Ta3Co2Si (space group Fd-3m) by r²SCAN => root-mean-square band velocity at E_F 1.52 10⁵ m/s, intraband plasma frequency for a-axis polarisation 1.77 eV, plasma frequency along the b axis 1.77 eV, c-axis plasma energy ħω_p 1.77 eV
Cu2 Se4 Si1 Sr1 (space group I-42m) by r2SCAN+rVV10 => elastic shear modulus 19 GPa, elastic modulus 51 GPa
Ga1 Sb3 Sr3 (space group P21/c) by r2SCAN+rVV10 => elastic shear modulus 24 GPa, elastic modulus 60 GPa [experiment: shear modulus 22.3 GPa (polycrystal, 98% dense, 300 K, ultrasonic sound velocities)]
Mg2 P2 Se6 (space group R-3) by HSE => net magnetization 0.0 Bohr magnetons per atom
Co1 Pd2 (space group P-3m1) by r²SCAN => maximum local moment m_max 2.26 Bohr magnetons, magnetization 0.76 T, modulus of the electron spin polarization P(E_F) 74 %, energy gain of the FM state over the most stable alternative spin configuration 18 meV per magnetic atom
As1 Cd1 Cs1 (space group P63/mmc) by r2SCAN+rVV10 => formation energy of the most stable exchange antisite pair 1.92 eV
Ca1 Ni2 O4 (space group Cmcm) by r²SCAN => elastic shear modulus 82 GPa, elastic modulus 214 GPa
Ag3 As1 Mg2 O6 (space group Cm) by r²SCAN => formation energy of the most stable exchange antisite pair 0.04 eV